Experimentally, Ti (P63/mmc) has a work function of 4.45 eV ((0001) face). At the DFT (PBE) level, the ω-Ti(0001) surface (13.0 Å film) shows an electron work function of 3.69 eV. At the RPBE level, the point defect As_Te (next to 2 Bi and 4 Sb) in a sheet of BiSbTe3 (16.7% As) shows an electron work function of 4.98 eV.